PBEsol predicts that hexagonal MoNbN2 (P-6m2, #187) has an atomic volume of 10.2 A^3/atom.

PBE gives CoPdSi2 (P4/mmm) a calculated energy gap of 0.00 eV.

Experimentally, In (I4/mmm) has a volume of 26.02 Å³/atom (diffraction). PBE+D3 gives tetragonal indium metal (I4/mmm, #139) an atomic volume of 26.3 A^3/atom.

When unstrained Na4TeO5 (P-1) is measured, the volume is 11.88 Å³/atom (diffraction). PBE gives Na4TeO5 (P-1) (-2.4% biaxial strain in the (100) plane) an atomic volume of 12.3 A^3/atom.

LDA predicts that trigonal Mg2Cd2Se3Te (P3m1, #156) ((0001) in-plane biaxial strain of +3.6%) has an atomic volume of 29.4 A^3/atom.

PBEsol predicts that tetragonal Mn2Co3Ni3 (P4mm, #99) has a calculated energy gap of 0.00 eV.

PET-OMAD-S (machine-learned potential) gives trigonal Cd3Mg3S4Se2 (P3m1, #156) an atomic volume of 24.8 A^3/atom.

In the lab, KCdCl3 (E24, Pnma) shows a density of 3.33 g/cm³. PBEsol predicts that cubic potassium trichlorocadmate (Pm-3m, #221) has a lattice parameter along the a axis of 5.158 Å, a density ρ of 3.121 g/cm^3 and a mean NN distance of 2.792 Å.

PBEsol+D3 predicts that AuAlCl4 (C2/m) has a directionally averaged hole effective mass (harmonic mean) of 2.401 m_e.

As measured, Cu2NiSn (Fm-3m) has a volume of 13.26 Å³/atom (diffraction). PBEsol predicts that Cu2NiSn (Fm-3m) has an atomic volume of 13.3 A^3/atom.

PET-OMat-S (machine-learned potential) gives tetragonal Pb5STe4 (I4/mmm, #139) (under 2 GPa) an atomic volume of 32.4 A^3/atom.

LDA (VWN) gives trigonal Ge2SbGaTe5 (P3m1, #156) (remark: doubtful: the k-mesh, or the interpolation on it, may be too coarse) a density of electronic states g(E) within roughly 0.2 eV on either side of the Fermi level of 0.305 states/eV per atom.